DFT results

With PET-OMat-S (machine-learned potential), we obtain for bismuth antimonide (BiSb) (space group R3m) a ΔE$_f$ of 0.02 eV atom⁻¹.
Calculations on CuAl (space group Pm-3m) (on the lattice of NiAl) with PBEsol yield a density of states within about 0.2 eV of the Fermi energy of 0.273 states/eV per atom and a Fermi velocity averaged over the Fermi surface of 8.836 10⁵ m/s.
Calculations on Zn2SnGeN4 (space group Pc) (+2% uniaxial strain along [100]) with PBEsol yield a mean atomic volume of 12.5 A^3/atom.
With PBE, we obtain for a sheet of NiFI a magnetic moment per atom of 0.61 Bohr magnetons per atom.
Calculations on zinc-blende SiGe with r2SCAN yield a Hill shear modulus of 62.83 GPa, a VRH Young's modulus of 151.2 GPa, an elastic stiffness coefficient c$_{11}$ of 148.0 GPa, an elastic stiffness coefficient c$_{12}$ of 53.23 GPa and an elastic stiffness coefficient c$_{44}$ of 75.88 GPa.
With PBE, we obtain for rock-salt hafnium mononitride (space group Fm-3m) a mean atomic volume of 11.7 A^3/atom. Experiment gives it a volume of 11.53 Å³/atom (diffraction).
With r2SCAN, we obtain for Cd$_3$ZnSe$_2$Te$_2$ (space group P3m1) a B$_0$ of 46 GPa.
Calculations on LaLuGa$_2$O$_6$ (lanthanum lutetium gallium oxide) (space group P4/mmm) with PBE yield a Hill shear modulus of 89.13 GPa, a VRH Young's modulus of 229.7 GPa, an elastic stiffness coefficient c$_{11}$ of 306.6 GPa, an elastic stiffness coefficient c$_{12}$ of 125.7 GPa and an elastic stiffness coefficient c$_{13}$ of 111.4 GPa.
With MACE-MPA-0 (machine-learned potential), we obtain for HgZn$_3$S$_4$ (mercury zinc sulfide) (space group P3m1) a lowest Γ-point phonon frequency excluding acoustic modes (imaginary reported as negative) of 33.49 cm⁻¹.
With PBEsol, we obtain for Cs$_2$GeCl$_3$I$_3$ (space group R3m) a calculated smallest direct gap of 0.257 eV.
Calculations on Mo$_2$Co intermetallic (space group Fm-3m) with SevenNet-l3i5 (machine-learned potential) (remark: not the ground state) yield a lowest Γ-point phonon frequency excluding acoustic modes (imaginary reported as negative) of 86.03 cm⁻¹.
Calculations on silicon carbide (SiC) (space group R-3m) (uniaxially strained by +1.6% along [11-20]) with GFN1-xTB (tight binding) yield a mean atomic volume of 11.8 A^3/atom. As measured, unstrained SiC (R3m) has a volume of 10.33 Å³/atom (diffraction).